Computed values

According to r²SCAN+D3(BJ), SbS [P$\bar{3}$m1] (+1.5% shear strain between [11-20] and [0001]) has a lowest zone-center optical phonon frequency (negative if imaginary) of 13.82 cm⁻¹.
At the PBEsol level, Sc2S3 [P21/m] shows a one-third of the trace of the high-frequency dielectric tensor of 7.819 and a direction-averaged n(0) of 2.796.
At the HSE06 level, NiVBaP$_{2}$ [I$\bar{4}$m2] (-0.8% biaxial strain in the (110) plane) shows a total magnetic moment per atom of 0.20 μB per atom.
According to vdW-DF, Sc$_{2}$TeS [R3m] (+1% biaxial strain in the (11-20) plane) (remark: doubtful: the average over energy may be far from the value at the Fermi level itself, and can even change the other way) has a density of states within about 0.2 eV of the Fermi energy of 0.299 states/eV per atom.
At the PBEsol level, V$_{4}$Si$_{3}$Ge [R3] shows a lowest zone-center optical phonon frequency (negative if imaginary) of 144.2 cm⁻¹.
At the M06-SX level, FeK$_{2}$GeTe$_{4}$ [I$\bar{4}$2m] (+0.5% uniaxial strain along [001]) shows a largest local magnetic moment (spin contribution) of 3.639 μ_B, a strain energy per atom of 0.191 meV/atom and a stress along the uniaxial loading direction (positive for tension) of 0.318 GPa.
At the r²SCAN+D3(BJ) level, N$_{2}$H$_{8}$AtCl [F$\bar{4}$3m] (at 1.5 GPa) shows an average volume per atom of 11.2 A^3/atom.
According to r2SCAN, ZnTe [F-43m] (-1.6% uniaxial strain along [111]) has a lowest zone-center optical phonon frequency (negative if imaginary) of 177.5 cm⁻¹, a one-third of the trace of the high-frequency dielectric tensor of 7.846 and a direction-averaged n(0) of 2.801. In the lab, unstrained ZnTe (F-43m) shows an electronic permittivity of 7.28 (300 K). In the lab, unstrained ZnTe (cubic, point group -43m, F-43m) shows a refractive index of 3.06 (single crystal, at 589 nm).
At the LDA level, GaPdYMg [F$\bar{4}$3m] shows a density of states within about 0.2 eV of the Fermi energy of 0.486 states/eV per atom and an average electron speed at the Fermi level of 6.272 10⁵ m/s.
According to PET-OMAD-S (machine-learned potential), barium thiosilicate (Ba$_{2}$SiS$_{4}$) [Ama2] has a formation enthalpy of -1.62 eV/atom.
According to HSE06, AlIn$_{3}$Sb$_{3}$As [Pmm2] has a bulk modulus B$_{0}$ of 50 GPa.
At the r²SCAN+rVV10 level, InPtHfLi [F$\bar{4}$3m] shows a CBM effective mass of 1.26 m0.
At the HSE06+D3(BJ) level, Mo$_{2}$Se$_{3}$Te [P$\bar{6}$m2] shows a c$_{33}$ of 90.38 GPa, a c$_{44}$ of 34.37 GPa and a ν (Hill average) of 0.186.
At the rVV10 level, Bi$_{2}$Ag$_{2}$O$_{2}$SSe [P4mm] shows a c$_{13}$ of 52.07 GPa, a c$_{33}$ of 94.28 GPa, a c$_{44}$ of 16.05 GPa, a ν (Hill average) of 0.348, a longitudinal sound speed in the polycrystalline material of 3.639 km s⁻¹ and a polycrystalline transverse sound velocity of 1.755 km s⁻¹.
According to r2SCAN, Al4NSb3 [I-42m] (+3% uniaxial strain along [110]) has an average volume per atom of 23.2 A^3/atom.
According to r2SCAN, Pb$_{5}$Se$_{4}$Te [C2/m] (-0.75% uniaxial strain along [001]) has a strain energy per atom of 0.244 meV/atom and a stress along the uniaxial loading direction (positive for tension) of -0.340 GPa.
At the MS2 level, TaInSe$_{4}$ [P2/c] (-1% uniaxial strain along [100]) shows a density of states within about 0.4 eV of the Fermi energy of 0.162 states/eV per atom.
According to AFQMC, magnesium oxide (MgO) [I4/m] has an E$_{coh}$ of 4.977 eV/atom. Experiment gives MgO (Fm-3m) a cohesive energy of 5.2 eV per atom (with the zero-point energy taken out).
According to rev-vdW-DF2, tantalum diarsenide (TaAs$_{2}$) [P$\bar{1}$] has a density of states within about 0.4 eV of the Fermi energy of 0.124 states/eV per atom.
At the rVV10 level, Mo$_{4}$S$_{3}$SeTe$_{4}$ [P3m1] shows a calculated energy gap of 0.00 eV.
At the PBEsol level, TlInK$_{2}$I$_{6}$ [R3] shows a formation enthalpy of -1.07 eV/atom.
According to LDA, Ga$_{3}$SeS [P2/m] has an average volume per atom of 19.0 A^3/atom.
At the MACE-MPA-0 (machine-learned potential) level, Mg$_{6}$SSe$_{2}$Te$_{3}$ [Pm] shows a formation enthalpy of -1.09 eV/atom.
According to PBEsol, PdNa$_{2}$H$_{6}$ [Fm$\bar{3}$m] (+2% uniaxial strain along [001]) has an average volume per atom of 10.7 A^3/atom.